Calculated properties

* C15 ErPt₂: vdW-DF3-opt2 formation energy -1.1 eV per atom [measured: formation enthalpy -323.3 kJ/mol (powder, direct synthesis calorimetry)]
* AlB2-type LuB2 (P6/mmm): r²SCAN formation energy -0.8 eV per atom
* Fe2P-type dinickel phosphide: RPBE lattice constant a 5.915 Å, lattice constant c 3.406 Å [measured: a = 5.865, c = 3.387 Å (hexagonal)]
* CePt2 (Fd-3m): LAK lattice constant a 7.892 Å [measured: a = 7.73 Å (MgCu2 type (C15), X-ray diffraction)]